First-principles data

MnBi$_2$Te$_4$, 2D form, two layers, turned 180°, Te over Te; r2SCAN+rVV10; highest spin moment of any atom: 4.332 μ_B
FeCo$_2$Mn (No. 123); PBEsol (remark: doubtful); mean atomic volume: 10 Å³ per atom
MoS2, sheet, two layers, turned 180°, S over a hollow; HSE06; calculated min. direct gap: 2.374 eV
CsRbCa$_2$Y$_2$Te$_6$ (No. 38), 1 + 1 superlattice; r2SCANh; calculated band gap: 2.3 eV
InScSTe$_2$, 2D form, two layers, parallel, S over Te; PBE+D3(BJ); lattice parameter a: 4.038 Å; average nearest-neighbor distance: 2.750 Å; distance between the outermost atomic planes: 16.77 Å; center-to-center interlayer distance: 10.20 Å
Si$_3$H, 2D form, two layers, parallel, H over Si; rev-vdW-DF2; IP: 4.8 eV
PtSe$_2$, 2D form, two layers, turned 180°, Se over a deeper Se; r2SCAN+rVV10 (remark: doubtful); conduction band minimum below the vacuum level: 4.6 eV
CoNiCu (No. 156); RPBE; calculated band gap: 0.0 eV
SrMgF$_4$ (No. 123); SevenNet-l3i5 (machine-learned potential); formation energy per atom: -3.6 eV/atom
Bi$_2$SeTe$_2$, 2D form, two layers, parallel, Te over Te; revPBE+D3(BJ) (remark: doubtful); IP: 5.5 eV
CoCu (P4/nmm), 2 + 2 superlattice; PBEsol; average DOS within approximately ±0.4 eV of the Fermi level: 0.880 states/eV per atom; spin polarization P close to the Fermi level: -60.52 %; highest spin moment of any atom: 1.655 μ_B
Hf$_3$Zr$_3$O$_2$ (No. 149), 2 + 2 superlattice; SevenNet-l3i5 (machine-learned potential); bulk modulus K: 142 GPa
PbBr2, sheet, two layers, turned 180°, Br over Pb; optB88-vdW; IP: 7.2 eV
KLiTa$_2$O$_6$ (No. 146); r2SCAN+D3(BJ)-ATM (remark: doubtful: the result may have an error that comes from the set-up or the analysis); average electron effective mass: 1.07 m0
LiBiSn$_2$O$_6$ (No. 146); MACE-MPA-0 (machine-learned potential); formation energy per atom: -1.7 eV/atom
SnGe3Se2S2 (Pm); rev-vdW-DF2; lattice parameter a: 4.338 Å; cell length b: 3.874 Å; lattice parameter c: 11.03 Å; density ρ: 5.005 g/cm³; average nearest-neighbor distance: 2.508 Å; β angle of the conventional unit cell: 90.45 °
NiBr2, sheet, two layers, turned 180°, Br over a deeper Br; SevenNet-l3i5+D3(BJ) (machine-learned potential); bilayer binding energy: 0.250 J/m2
InGaAl2P4 (Pm), SL with (m, n) = (1, 1); PBEsol; directional harmonic mean hole mass ⟨1/m$_h$*⟩⁻¹: 0.343 m0
A15 Mo$_3$Si (No. 223); SCAN; average DOS within approximately ±0.4 eV of the Fermi level: 0.424 states/eV per atom
Li$_3$PS$_4$ (No. 121); mBJ (remark: doubtful); directional harmonic mean hole mass ⟨1/m$_h$*⟩⁻¹: 1.797 m0
CdPbHg2Se4 (P3m1), 2 + 2 superlattice; SevenNet-l3i5 (machine-learned potential); mean atomic volume: 33 Å³ per atom
LuSbPNF$_2$ (No. 6), 2 + 2 superlattice; PET-MAD-S 1.6 (machine-learned potential); G$_H$: 17.96 GPa; Young's modulus (Voigt–Reuss–Hill average): 49.00 GPa; polycrystalline Poisson's ratio ν (Hill average): 0.364; longitudinal acoustic velocity (polycrystalline average): 3.788 km s⁻¹; transverse wave speed c$_T$ in a polycrystalline solid: 1.752 km s⁻¹; Θ$_D$ (elastic): 224.4 K
orthorhombic PdSi; rSCAN (remark: doubtful: the average over energy may be far from the value at the Fermi level itself, and can even change the other way); average DOS within approximately ±0.4 eV of the Fermi level: 0.246 states/eV per atom
HfZrO4 (Pc); PBE; average electron effective mass: 1.60 m0
CrSiMo2N4 (P-3m1), 2 + 2 superlattice; PW91 (remark: doubtful: it includes the strain energy of another functional's geometry); formation energy per atom: -0.4 eV/atom
TaNbO$_4$F$_2$ (No. 51), 2 + 2 superlattice; PBEsol; calculated band gap: 1.2 eV
ZrS$_2$, 2D form, two layers, turned 180°, S over a deeper S; SCAN; IP: 6.7 eV
YNbO$_4$ (No. 119); MACE-MPA-0 (machine-learned potential); mean atomic volume: 15 Å³ per atom [observed: YNbO4 (C2/c): volume 12.22 Å³/atom (diffraction)]
TaWGeSi3 (Cm); r2SCAN; average DOS within approximately ±0.4 eV of the Fermi level: 0.225 states/eV per atom
ZrTaCP (No. 123); MACE-MPA-0 (machine-learned potential); bulk modulus K: 177 GPa
NiAgCu$_2$ (No. 123); EAM (force field); mean atomic volume: 13 Å³ per atom
Y$_2$PtAuZn$_2$ (No. 99), 1 + 1 superlattice; PW91+SOC; average DOS within approximately ±0.4 eV of the Fermi level: 0.410 states/eV per atom